DFT results

formula, symmetry, case, method, remark, result, expt.
Y4RuZn3, "P4/mmm, tetragonal", -, r²SCAN-L, -, density of states within about 0.2 eV of the Fermi level 0.804 states/eV per atom, -
CsVBr6, "C2/m, monoclinic", -, rev-vdW-DF2, -, lowest optical phonon at the zone centre (negative if imaginary) 27.49 cm⁻¹, -
Ga3AlPN3, "Pm, monoclinic", uniaxial strain ∥ [100]: -0.8%, DFT-PBEsol, without LO-TO splitting, top optical phonon 634 cm⁻¹, -
Cu2ZrP2, "P-3m1, trigonal", uniaxial strain ∥ [0001]: +4.5%, DFT-PBEsol, -, "density of states within about 0.2 eV of the Fermi level 0.173 states/eV per atom; energy relative to the unstrained cell 17.31 meV/atom; uniaxial stress, positive in tension 8.105 GPa", -
Hg2ZnSeTe2, "I-4m2, tetragonal", -, HISS, -, volume 30.6 Å³ per atom, -
BaAgGa3, "I4mm, tetragonal", -, OFR2, -, volume 22.3 Å³ per atom, -
ordered LiTlS0.5Te1.5, "C2, monoclinic", -, MACE-MPA-0 (machine-learned potential), -, shear modulus (Hill average) 8.87 GPa; Young's modulus (Hill average) 23.75 GPa; Poisson's ratio (Hill average) 0.338; longitudinal speed of sound in a polycrystal 2.566 km/s; transverse speed of sound in a polycrystal 1.270 km/s; elastic Debye temperature 134.2 K, -
Ta6CN2, "P-31m, trigonal", -, HISS+SOC, -, density of states within about 0.2 eV of the Fermi level 0.249 states/eV per atom, -
rutile SnO2, P42/mnm, +1.5% biaxial strain in the (100) plane, DFT-PBEsol, without LO-TO splitting, top optical phonon 721 cm⁻¹, "unstrained SnO2 (rutile, P42/mnm): highest zone-centre phonon 779.2 cm⁻¹ (powder, Raman)"
Ag2AlBTeSe3, "P1, triclinic", -, DFT-r2SCAN, -, mean electronic relative permittivity 7.540; long-wavelength refractive index (mean over directions) 2.746, -
Fr2RbH3, "I4/mmm, tetragonal", ε_biax = -3% in the (100) plane, SG4, -, "energy relative to the unstrained cell 4.198 meV/atom; mean in-plane stress, positive in tension -0.720 GPa", -
HfSnS2Te2, "P-3m1, trigonal", -, DFT-HSE06, doubtful: it includes the strain energy of another functional's geometry, energy of formation -0.66 eV per atom, -
GdSc5TeO12, "P1, triclinic", -, HISS, -, mean electron mass 1.29 electron masses, -
Cs5HBr4, "I4/m, tetragonal", -, DFT-PBEsol, -, theoretical band gap 2.99 eV, -
Fe2Ni2Ga, R-3m, -, DFT-PBEsol, -, energy of formation -0.14 eV per atom, -
CaFeCoP2, "I-4m2, tetragonal", -, DFT-r2SCAN, doubtful: it relaxed to a cell whose proportions differ from the given one's by over 8%, theoretical band gap 0.00 eV, -
Hf4C2SbP, "P-6m2, hexagonal", -, PET-OMat-S (machine-learned potential), -, volume 16.3 Å³ per atom, -
Cs2MnCl5Br, "I4mm, tetragonal", -, DFT-PBEsol, -, shear modulus (Hill average) 6.39 GPa; Young's modulus (Hill average) 16.18 GPa; elastic constant C11 21.77 GPa; elastic constant C12 5.79 GPa; elastic constant C13 8.01 GPa; elastic constant C33 16.79 GPa, -
KPSSe2, "Immm, orthorhombic", -, DFT-PBEsol, without LO-TO splitting, top optical phonon 508 cm⁻¹, -
Sc3GaO6, "Cmc21, orthorhombic", under 12 GPa pressure, DFT-r2SCAN, -, lowest optical phonon at the zone centre (negative if imaginary) 108.4 cm⁻¹; mean electronic relative permittivity 4.396; long-wavelength refractive index (mean over directions) 2.097, -
CuAl, "Pm-3m, cubic", ε_biax = +1.6% in the (001) plane, DFT-PBEsol, -, "density of states within about 0.2 eV of the Fermi level 0.301 states/eV per atom; mean Fermi velocity 9.029 10⁵ m/s; mean in-plane stress, positive in tension -1.940 GPa", -
Ba2Rh2Al, R-3m, -, DFT-HSE06, -, volume 32.6 Å³ per atom, -
L12 ZrRh3, Pm-3m, +3.6% biaxial strain in the (111) plane, PET-MAD-S 1.6 (machine-learned potential), -, "energy relative to the unstrained cell 47.78 meV/atom; mean in-plane stress, positive in tension 12.78 GPa", -
ordered Ba0.75Ca0.25Te, "P4/mmm, tetragonal", -, DFT-PBEsol, -, lowest optical phonon at the zone centre (negative if imaginary) 29.14 cm⁻¹; mean electronic relative permittivity 6.436; long-wavelength refractive index (mean over directions) 2.537, -